- NiPd2PtSi4 [Pm], -0.75% biaxial strain in the (001) plane: r2SCAN calculated band gap 0.00 eV
- Si, 2D sheet: PBEsol mean 2D Young's modulus 70.20 N/m
- ZrGe2N4 [R3m], -1.5% uniaxial strain along [0001]: WC calculated min. direct gap 0.978 eV
- PtLi2F6 [P42/mnm]: PBE (remark: doubtful) electron effective mass m* 2.27 m_0
- ordered Sn0.4Ge0.6Se0.2Te0.8 [Cm]: MS2 (remark: doubtful: the gap is so narrow that the bands may be crossed or inverted) calculated band gap 0.10 eV
- NaTlZn2F6 [Pmm2], at 2.5 GPa: PBEsol electron effective mass m* 0.60 m_0
- ZnSiN2 [P3m1]: vdW-DF-cx C13 85.16 GPa, C33 395.6 GPa, C44 79.27 GPa, Poisson's ratio (Voigt–Reuss–Hill average) 0.266, longitudinal wave velocity of the polycrystalline aggregate 8.040 km s⁻¹, transverse acoustic velocity vT in polycrystalline form 4.538 km s⁻¹
- PtKRbI6 [F-43m]: MACE-MPA-0 (machine-learned potential) (remark: without LO-TO splitting) highest phonon wavenumber at q = 0 (without LO–TO splitting) 174 cm^-1
- V2ScN2I [P-6m2]: SCAN calculated band gap 0.00 eV
- ordered InP0.5As0.5 [Pmn21]: GFN1-xTB (tight binding) bulk modulus B0 60 GPa
- Al3P2As [Imm2]: PBE+D2 calculated band gap 1.47 eV
- ScCu2InO4 [P-3m1]: WC ΔHf -1.85 eV atom⁻¹
- ordered WS1.5Te0.5 [Imm2]: PET-OMat-S+D3(BJ) (machine-learned potential) V/N 19.5 Å3/atom
- Ti2HfBa3O9 [Amm2]: SCAN (remark: doubtful: it includes the strain energy of another functional's geometry) ΔHf -3.58 eV atom⁻¹
- Bi2SbS3 [P-3m1]: LDA (remark: doubtful) electronic density of states at the Fermi level N(EF) 0.525 states/eV per atom
- Pt2FeCr [Pmmm]: r2SCAN (remark: doubtful: it includes the strain energy of another functional's geometry) ΔHf -0.37 eV atom⁻¹
- 1T-HfSe2 [P-3m1]: B3LYP calculated min. direct gap 2.631 eV; vs experiment: smallest direct gap 2.02 eV (1T, reflectivity)
- ScTeCl, 2D sheet, on the lattice of GaTeCl: PBE E_vac − E_CBM 5.22 eV
- AlSrSiH [P3m1], on the lattice of SrAlGeH: r2SCAN bulk modulus B0 53 GPa
- CrNbN2 [Pmm2], +1.2% uniaxial strain along [001]: PBEsol lattice constant a 2.729 Å, cell parameter along the b axis 2.800 Å, unit-cell parameter c 4.896 Å, crystal density 7.676 g/cm3, avg. NN distance rNN 2.103 Å, smallest first-neighbour distance of nitrogen 2.087 Å
- A15 V3Si [Pm-3n], -1% biaxial strain in the (001) plane: r2SCAN mean density of states in a window of roughly ±0.2 eV centred on EF 1.319 states/eV per atom
- hexagonal GaInO3, +1% biaxial strain in the (0001) plane: PBEsol (remark: without LO-TO splitting) highest phonon wavenumber at q = 0 (without LO–TO splitting) 651 cm^-1
- YScInN3 [I4mm], -1% biaxial strain in the (100) plane: PBEsol V/N 12.7 Å3/atom
- InAg7O4 [C2/m], +2.25% biaxial strain in the (001) plane, other dimensions held: PBEsol energy relative to the unstrained structure 7.192 meV per atom, average in-plane stress (σxx + σyy)/2 (tensile > 0) 2.988 GPa